First-principles data

[r2SCAN+rVV10] Al10MgNa2O17 [R3m]: calculated least direct gap = 4.82 eV
[PBE] lanthanum oxyselenide [P21/m]: calculated band gap = 2.63 eV
[r2SCAN+U] sodium manganese(II) phosphate [R-3]: calculated band gap = 4.13 eV; vs observed: NaMnPO4 (Pnma): band gap = 5.18 eV (powder, UV-vis absorption)
[r²SCAN] LiN3Th2 [R-3m]: calculated band gap = 1.93 eV
[r2SCAN+U] potassium nickel phosphate [Pna21]: largest altermagnetic splitting = 0.13 eV, mean altermagnetic splitting = 0.014 eV, lead of the best altermagnetic order over the best other = 0.8 meV per magnetic atom
[r2SCAN+U] CaMnO2 [C2/c]: largest altermagnetic splitting = 0.14 eV, mean altermagnetic splitting = 0.028 eV, lead of the best altermagnetic order over the best other = 0.0 meV per magnetic atom
[r2SCAN+U+rVV10] Br9Tl3V2 [P63/mmc]: volume = 29.5 Å³ per atom
[PBEsol, fully quasi-harmonic] Ni5PtTi2 [Cmcm]: mean linear thermal expansion at 300 K in the full quasi-harmonic approximation by PBEsol = 9.9 10⁻⁶/K